DFT results

A film with its surfaces parallel to the (10-10) planes of triberyllium dinitride (Be3N2) (about 7 Å thick) was studied in HSE06, where its computed band-gap energy equals 3.86 eV.

A film with its surfaces parallel to the (100) planes of Ca2Au2Al (about 15 Å thick (on the ordered crystal's own axes)) was studied in r2SCAN, where its computed band-gap energy equals 0.00 eV.

Within GAM, a sheet of Lu2SnCl2 in P-3m1 (1 layer) is found to have a computed band-gap energy of 0.00 eV.

As measured, bulk Ta2Si (I4/mcm) has a band gap of 0 eV (metallic, no gap). Within HSE06, a (100) slab of ditantalum silicide (Ta2Si) in Pnma, No. 62 (16.8 Å film) is found to have a computed band-gap energy of 0.00 eV.

A film with its surfaces parallel to the (11-20) planes of platinum monoboride (PtB) (about 9 Å thick, with Ni for the outermost Pt) was studied in r2SCAN, where its computed band-gap energy equals 0.00 eV.

Within HSE03, the (001) surface of Nb2Mo3Si10 in Fmmm (11.4 Å film) is found to have a computed band-gap energy of 0.00 eV.

Ga3Al2NP4 in Cm, No. 8 was studied in PBEsol, where its computed band-gap energy equals 0.81 eV.

Within r2SCAN+D3(BJ), the LaZrCu (001) surface in Cmcm, No. 63 (12.3 Å film) is found to have a computed band-gap energy of 0.00 eV.

Within HSE06, the V2WFe (110) surface in Fm-3m, No. 225 (8.3 Å film) is found to have a computed band-gap energy of 0.00 eV.

A (001) slab of lithium superoxide (LiO2) in Pa-3, No. 205 (9.6 Å film) was studied in HSE06, where its computed band-gap energy equals 1.78 eV.

the ScAu3 (001) surface in Pmmn, No. 59 (14.9 Å film) was studied in rSCAN, where its computed band-gap energy equals 0.00 eV.

the BaPt4Si4 (100) surface in I4/m, No. 87 (16.9 Å film) was studied in HSE06, where its computed band-gap energy equals 0.00 eV.

Within HISS, a film with its surfaces parallel to the (0001) planes of Ru4Co (about 11 Å thick ({111} on the underlying cubic axes), with Ir for the outermost Ru) is found to have a computed band-gap energy of 0.00 eV.

In the lab, bulk SnTiO3 (R-3) shows a band gap of 1.82 eV (powder, diffuse reflectance). A nanosheet of ilmenite-type SnTiO3 (2 layers) was studied in rVV10, where its computed band-gap energy equals 1.58 eV.

the Sr3Cu2In4 (110) surface in C2/m, No. 12 (12.9 Å film) was studied in AM05, where its computed band-gap energy equals 0.00 eV.

Within HSE12, MnCu4In in P63mc, No. 186 is found to have a computed band-gap energy of 0.00 eV.

Within BEEF-vdW, the (010) surface of Ru3Co2Ni2 in Cm (6.4 Å film) is found to have a computed band-gap energy of 0.00 eV.

Within PBEsol, the MnFePtNi3 (110) surface in P4mm, No. 99 (7.4 Å film) is found to have a computed band-gap energy of 0.00 eV.

the CaLaAgTe3 (110) surface in P21/m, No. 11 (7.7 Å film) was studied in LDA, where its computed band-gap energy equals 1.10 eV.

Within TASK, the Zr3Ti3SiAs2 (10-10) surface in P-62m, No. 189 (6.0 Å film) is found to have a computed band-gap energy of 0.00 eV.

the Zr2TiN (010) surface in Immm, No. 71 (8.1 Å film) was studied in HSE06, where its computed band-gap energy equals 0.00 eV.

SnAsTe3 in P21/m, No. 11 was studied in r2SCAN, where its computed band-gap energy equals 0.00 eV.

As measured, BeO (wurtzite, P63mc) has a band gap of 10.6 eV. Within HSE06, BeO in P63/m is found to have a computed band-gap energy of 8.34 eV.

Mn6GeSi in Pm-3 was studied in PBEsol, where its computed band-gap energy equals 0.00 eV.

Within HSE06, the (110) surface of Hg2STe in I-42d (4.4 Å film) is found to have a computed band-gap energy of 2.02 eV.

LaNi4Ga6 in P-6m2, No. 187 was studied in HSE06, where its computed band-gap energy equals 0.00 eV.

Within HSEsol, the (100) surface of Hg5Se3Te2 in Imm2 (8.9 Å film) (remark: doubtful: the cells may differ in a second way, such as a distortion that only some of them made, so their differences needn't come from the stated change) is found to have a computed band-gap energy of 1.25 eV.

the ordered Sn0.2Ge0.8S0.2Se0.8 (11-20) surface in R3m, No. 160 (7.9 Å film) was studied in PBEsol, where its computed band-gap energy equals 0.80 eV.

A film with its surfaces parallel to the (001) planes of Fe4Co3 (about 10 Å thick ({100} on the underlying cubic axes), with Ru for the outermost Fe) was studied in HSE06, where its computed band-gap energy equals 0.00 eV.

Within HISS, the MgSc3Au2 (101) surface in P4/mmm, No. 123 (13.0 Å film) is found to have a computed band-gap energy of 0.00 eV.

A (11-20) film of RaO (about 12 Å thick, with Ba for the outermost Ra) was studied in HSE06, where its computed band-gap energy equals 2.08 eV.

the Hf3Si (111) surface in Pm-3m, No. 221 (12.2 Å film) was studied in HSE06, where its computed band-gap energy equals 0.00 eV.